| Crystal | Symmetry | System | experiment | Method | Remark | Result |
|---|---|---|---|---|---|---|
| LaInO3 | P21/m | (010) surface, 8.2 Å film | - | r2SCAN+SOC | - | ionization energy 5.45 eV |
| Cd₅ZnS₆ | Pm, No. 6 | neutral Vac_Cd defect (site 5 of 5), 24-atom host supercell | - | Hartree-Fock | - | net spin moment of the cell 2 μB; largest spin moment on one atom 0.459 μB |
| vanadium(III) oxyfluoride | P4₁2₁2, No. 92 | (001)-oriented surface, 12.1 Å thick layer | - | HSE06 | - | magnetic moment 0.67 μB per atom |
| IrPtGe₂ | P2₁/m, No. 11 | - | - | r2SCAN | - | lattice constant a 5.540 Å; lattice constant b 3.691 Å; lattice constant c 6.248 Å; density 13.85 g/cm³; mean distance to the nearest neighbour 2.470 Å; β of the conventional cell 90.48 ° |
| Sr₂MgIn₃Al₄ | P4̄m2, No. 115 | Ga_Al defect (site 1 of 3), 1-in-16 replacement | - | HSEsol | - | density of states within about 0.4 eV of the Fermi level 0.218 states/eV per atom |
| RuCoNiAl₃ | P4mm, No. 99 | Sn_Al defect (next to 6 Al, 4 Co and 4 Ni), 1-in-12 replacement | - | PBEsol | - | density of states within about 0.4 eV of the Fermi level 0.468 states/eV per atom; spin polarisation near the Fermi level 1.61 %; net spin moment of the cell 0.580 μB; largest spin moment on one atom 0.190 μB |
| KSrRhH₆ | F4̄3m, No. 216 | Pt_Rh defect, 1-in-8 replacement | - | HSE06 | - | calculated widest gap near the Fermi level 4.083 eV; calculated gap between filled and empty levels 0.000 eV |
| AlGa2N3 | Cmc21 | - | AlGa2N3 (alloy, P63mc): band gap = 4.09 eV (film, photoluminescence peak) | HSE06@PBE | - | calculated smallest direct gap 3.995 eV |
| Hf₃ZrS₃Se₅ | P1, No. 1 | I_Se defect (site 1 of 5), 1-in-10 replacement | - | r2SCAN | doubtful | net spin moment of the cell 0.282 μB; largest spin moment on one atom 0.067 μB |
| anti-CdI2-type ditantalum carbide | - | Cl_C defect, doped with 16.7% chlorine | - | PBEsol | - | density of states within about 0.4 eV of the Fermi level 0.390 states/eV per atom |
| ScZnGaO₄ | Imma, No. 74 | - | - | r2SCAN | - | calculated widest gap near the Fermi level 3.355 eV; calculated gap between filled and empty levels 3.355 eV |
| Rh₅Ni₂ | I4/mmm, No. 139 | neutral Ni_Rh defect (site 3 of 3), 35-atom host supercell | - | r2SCAN | - | density of states within about 0.4 eV of the Fermi level 1.282 states/eV per atom; spin polarisation near the Fermi level -18.27 %; net spin moment of the cell 16.45 μB; largest spin moment on one atom 0.934 μB |
| La₆ZnIn₅ | Cmmm, No. 65 | (010)-oriented surface, 16.4 Å thick layer | - | SOGGA | doubtful: it includes the strain energy of another functional's geometry | surface energy 0.89 J/m² |
| FeZn₂ | I4/mmm, No. 139 | (110)-oriented surface, 5.5 Å thick layer | - | LDA | doubtful | spin polarisation near the Fermi level -55.59 % |
| Tl₂ZnSnSe₄ | I4̄2m, No. 121 | (100)-oriented surface, 12.0 Å thick layer | - | PBEsol | - | ionization energy 5.53 eV |
| Mg₆CrMnO₈ | P4/mmm, No. 123 | neutral Vac_Mg defect (site 1 of 3), 32-atom host supercell | - | r2SCAN | - | density of states within about 0.4 eV of the Fermi level 0.064 states/eV per atom; spin polarisation near the Fermi level 100 %; net spin moment of the cell 16 μB; largest spin moment on one atom 4.188 μB |
| Sr₂Au₄AgSn₃ | P4̄m2, No. 115 | - | - | OFR2 | - | density of states within about 0.4 eV of the Fermi level 0.387 states/eV per atom |
| Cu₃NiAl₆ | Amm2, No. 38 | - | - | r2SCAN | - | formation energy -0.21 eV per atom |
| NaCoF3 | Pnma | - | - | r2SCAN | not the ground state | magnetic moment 0.60 μB per atom |
| ScHf₂Al₃ | Imma, No. 74 | - | - | PET-OMAD-S (machine-learned potential) | - | volume 18.5 Å³ per atom |
| SnGe3 | I-42d | In substituting for Sn, 1 in 8 | - | vdW-DF-C09 | doubtful: it includes the strain energy of another functional's geometry | substitution energy 0.38 eV |
| MgTi₂C | P6₃/mmc, No. 194 | - | - | PET-OMAD-S (machine-learned potential) | - | elastic constant C44 34.93 GPa; Poisson's ratio (Hill average) 0.237 |
| CsLiTiF6 | P312 | (11-20) surface, 10.6 Å film | - | HSE06 | - | mean distance to the nearest neighbour 1.941 Å; distance between the film's outermost nuclei 11.37 Å; shortest distance between two atoms 1.697 Å |
| Zr₈Ni₁₅PdSb₈ | P3m1, No. 156 | - | - | TM | - | density of states within about 0.4 eV of the Fermi level 0.609 states/eV per atom |